Calculated properties

According to DFT (LDA), Al6P5As (#156) (under biaxial strain of +1% in the (0001) plane) has a calculated electronic band gap of 1.28 eV.
According to r2SCAN+D3(BJ), Hg3S2Te (#5) (+3.6% biaxial strain in (100), no Poisson relaxation) has a calculated electronic band gap of 1.02 eV.
According to PET-OMat-S (machine-learned potential), HfTi2NiSi4 (#6) (uniaxial strain ∥ [001]: -1.5%) has a volume of 14.8 A^3/atom.
At the PET-OMat-S (machine-learned potential) level, Sn3Si5Ge8 (Cm) (Cm order with 50% unlike pairs) shows a lowest zone-center optical phonon frequency (negative if imaginary) of 44.81 1/cm.
At the GFN1-xTB (tight binding) level, WSSe (#164) shows a stiffness matrix element C33 of 80.59 GPa, a stiffness matrix element C44 of 14.53 GPa and a ν (Hill average) of 0.232.
Experimentally, Cs2LiScCl6 (R-3m) has a = 7.3, c = 36.01 Å (12L, powder X-ray diffraction). At the DFT (PBEsol) level, Cs2LiScCl6 (#166) shows a lattice constant a of 7.207 Å, a unit-cell edge length c of 35.56 Å, a mass per unit volume of 3.303 g cm⁻³, an average nearest-neighbor distance of 2.704 Å, a shortest Sc–neighbor distance in the first coordination shell of 2.468 Å and a longest Sc–X distance (X = first-shell neighbor) of 2.474 Å.
According to DFT (r2SCAN), D019 Ti3Ga (uniaxial strain ∥ [11-20]: +1.5%) has a mean lateral strain ε_lat of -0.478 %.
According to DFT (PBEsol), TaSnS4 (#65) (external pressure of 3 GPa) has a lattice constant a of 8.335 Å, a cell parameter along the b axis of 8.231 Å, a unit-cell edge length c of 3.676 Å, a mass per unit volume of 5.636 g cm⁻³, an average nearest-neighbor distance of 2.431 Å and an average of the 6 shortest interatomic distances from the Ta site of 2.424 Å.
According to PBE+U, Sr3Ni2O5 (#71) (under biaxial strain of -1.2% in the (100) plane) (remark: doubtful) has a D(E) averaged from about 0.2 eV below to about 0.2 eV above E_F of 0.228 states/eV per atom and a spin polarization near E_F of 12.02 %.
According to DFT (PBE), Be15Nb6Mn8 (#225) has a formation energy from the elements of -0.13 eV/atom.
At the DFT (PBE) level, La2ScTiO6 (#87) shows a formation energy from the elements of -3.31 eV/atom.
According to r2SCAN+D3(BJ), SnReSTe3 (P3m1) (at 2 GPa) has a D(E) averaged from about 0.2 eV below to about 0.2 eV above E_F of 0.565 states/eV per atom.
According to DFT (r2SCAN), PdPb2 (I4/mcm) (+3% uniaxial strain along [001], other dimensions held) has a D(E) averaged from about 0.2 eV below to about 0.2 eV above E_F of 0.510 states/eV per atom.
At the rSCAN level, Mg3Zn2Cd3Se8 (#6) shows an average electron effective mass of 0.14 m_e.
At the PBE+U level, Sr6MnNb2O12 (C2/m) shows a formation energy from the elements of -3.11 eV/atom.
At the PBE+D3(BJ) level, ZrPtS4 (#10) (under biaxial strain of -1% in the (100) plane) shows a lattice constant a of 5.654 Å, a cell parameter along the b axis of 3.573 Å, a unit-cell edge length c of 5.771 Å, a mass per unit volume of 5.913 g cm⁻³, an average nearest-neighbor distance of 2.447 Å and a shortest S–neighbor distance in the first coordination shell of 2.418 Å.
In experiments on SiC (R3m), the volume is 10.36 Å³/atom (diffraction). At the DFT (LDA) level, rocksalt silicon carbide shows a volume of 8.0 A^3/atom.
At the PET-MAD-S 1.6 (machine-learned potential) level, Sn9Si3O16 (#21) (under biaxial strain of -1.5% in the (001) plane) shows a volume of 14.0 A^3/atom.
At the DFT (PBEsol) level, Ti3O (#149) (under biaxial strain of +2% in the (0001) plane) shows a D(E) averaged from about 0.4 eV below to about 0.4 eV above E_F of 0.665 states/eV per atom, an E(ε) − E(0) of 10.57 meV/atom and an average in-plane stress (tensile positive) of 6.212 GPa.
According to DFT (PBEsol), Pb2SnTiO6 (#99) has a hole effective mass m_h* harmonically averaged over directions of 0.617 m_e.
At the DFT (PBEsol) level, CSi7 (#156) shows a volume of 17.4 A^3/atom.
At the DFT (PBEsol) level, Sc2InN3 (Immm) shows a calculated electronic band gap of 1.07 eV.
At the DFT (PBEsol) level, GeSi5 (#156) (under biaxial strain of +0.75% in the (0001) plane) shows a lattice constant a of 3.897 Å, a unit-cell edge length c of 9.438 Å, a mass per unit volume of 2.850 g cm⁻³, an average nearest-neighbor distance of 2.363 Å, a shortest Ge–neighbor distance in the first coordination shell of 2.391 Å and a longest Ge–X distance (X = first-shell neighbor) of 2.402 Å.
At the rev-vdW-DF2 level, WSiC2 (#156) (P3m1 ordering, 38% unlike pairs) (remark: doubtful: it includes the strain energy of another functional's geometry) shows a formation energy from the elements of 0.20 eV/atom.